Computed values

Formula & Symmetry & System & Method & Remark & Result & expt. \\
\hline
L10 NiCo & - & P = 15 GPa & DFT-PBEsol & - & calculated energy band gap 0.00 eV & - \\
Ru3PtGeSi3 & #6 & fixed PtNi3GeSi3 cell & r2SCAN+rVV10 & - & calculated energy band gap 0.00 eV & - \\
AlCoAgTi & #99 & - & DFT (LDA) & - & net spin moment 0.00 μB per atom & - \\
Co3PtPd2O6 & #12 & - & DFT-PBEsol & - & N(E) within ~0.4 eV of EF 0.288 states/eV per atom & - \\
SnHfPb2O6 & #25 & - & DFT (LDA) & doubtful: it includes the strain energy of another functional's geometry & enthalpy of formation -2.33 eV/atom & - \\
CuLiCl2 & #123 & - & DFT-HSE06 & - & calculated min. direct gap 4.074 eV & - \\
ordered Ga0.5Al0.5Sb & #160 & -3% biaxial (0001) strain at constant perpendicular cell length & PET-OMAD-S+D3(BJ) (machine-learned potential) & - & strain energy 22.15 meV/atom; direction-averaged in-plane stress σip (positive for tension) -4.523 GPa & - \\
orthorhombic ZnSiN2 & - & +0.5% equibiaxial strain in (001) & DFT-r2SCAN & - & hole conductivity effective mass (directional harmonic mean) 1.140 mₑ; strain energy 0.709 meV/atom; direction-averaged in-plane stress σip (positive for tension) 2.377 GPa & - \\
SnTiPb2O6 & #25 & - & DFT-r2SCAN & - & CBM effective mass 0.66 mₑ & - \\
Ga5InNSb5 & #25 & - & PET-OMat-S (machine-learned potential) & - & atomic volume 27.2 Å³ per atom & - \\
GaBi2ScO6 & #146 & - & DFT-PBEsol & - & atomic volume 12.8 Å³ per atom & - \\
InScS3 & - & 2D form & RPBE & doubtful & ionization potential (IP) 5.34 eV & - \\
AgCu2Sn & F-43m & - & r2SCAN+rVV10 & - & N(E) within ~0.2 eV of EF 0.209 states/eV per atom; mean carrier speed at the Fermi energy 12.87 10⁵ m/s & - \\
Janus SnSSe & - & - & HSE06@PBE & - & calculated energy band gap 1.40 eV & SnSSe (alloy, P-3m1): band gap 1.59 eV (nanostructure, diffuse reflectance) \\
SnGe4Pb & C2 & - & SevenNet-l3i5 (machine-learned potential) & - & atomic volume 25.1 Å³ per atom & - \\
PbSnSTe & #31 & -3% equibiaxial strain in (010) & rev-vdW-DF2 & - & strain energy 11.81 meV/atom; direction-averaged in-plane stress σip (positive for tension) -1.631 GPa & - \\
Cr4ScAs2 & #136 & - & DFT-PBE & - & atomic volume 14.0 Å³ per atom & - \\
Zn & #191 & - & PET-OMAD-S (machine-learned potential) & without LO-TO splitting & highest phonon wavenumber at q = 0 (without LO–TO splitting) 185 cm-1 & Zn (hcp, P63/mmc): highest zone-centre phonon 4.57 THz (80 K, Γ3+ mode) \\
Nb3Ta2HfC6 & #8 & - & DFT-PBE & - & calculated energy band gap 0.00 eV & - \\
Mn5Si3-type Nb5Si3 & - & P = 4 GPa & PET-OMAD-S (machine-learned potential) & - & atomic volume 15.6 Å³ per atom & Nb5Si3 (I4/mcm) at ambient pressure: volume 16.03 Å³/atom (diffraction) \\
ordered Mg0.75Zn0.25O & #221 & - & revPBE & doubtful: it includes the strain energy of another functional's geometry & enthalpy of formation -2.18 eV/atom & - \\
ordered AlSe0.75S0.25 & #156 & +1.6% equibiaxial strain in (0001) & PBEsol+D3(BJ) & - & strain energy 4.287 meV/atom; direction-averaged in-plane stress σip (positive for tension) 1.811 GPa & - \\
SbNbC2 & - & 2D form, uniaxial strain εyy = +2.4%, y in-plane and ⊥ shortest lattice vector & DFT-PBE & - & calculated energy band gap 0.72 eV & - \\
stishovite (SiO2) & P42/mnm & - & DFT-PBEsol & - & energy relative to the P41212 phase 68.51 meV/atom & - \\
ZrSiO4 & #119 & - & CHGNet 0.3.0 (machine-learned potential) & - & atomic volume 11.8 Å³ per atom & ZrSiO4 (I41/amd): volume 10.93 Å³/atom (diffraction) \\
BiYTeSe & #160 & - & SevenNet-l3i5 (machine-learned potential) & - & atomic volume 30.4 Å³ per atom & - \\
Mg2SnCdO4 & #44 & - & DFT-PBEsol & - & CBM effective mass 0.77 mₑ & - \\
BiNaO2 & #15 & -0.75% uniaxial strain parallel to [001] & DFT-PBE & - & CBM effective mass 0.42 mₑ & - \\
Ag5NiSn2 & Pmm2 & -1% uniaxial strain along [100] & DFT (LDA) & - & unit-cell parameter a 4.520 angstrom; lattice parameter b 5.730 angstrom; unit-cell edge length c 5.124 angstrom; volumetric mass density 10.45 g/cm3; mean NN distance 2.761 angstrom; shortest Ni–X distance (X in the first shell) 2.667 angstrom & - \\
TaHfN2 & #187 & P = 2 GPa & SevenNet-0 (machine-learned potential) & without LO-TO splitting & highest phonon wavenumber at q = 0 (without LO–TO splitting) 636 cm-1 & - \\
SnAlMg6 & #187 & +0.75% equibiaxial strain in (11-20) & DFT-PBE & - & atomic volume 22.1 Å³ per atom & - \\
Ag3BSe3 & #167 & - & DFT-PBE & - & atomic volume 24.2 Å³ per atom & - \\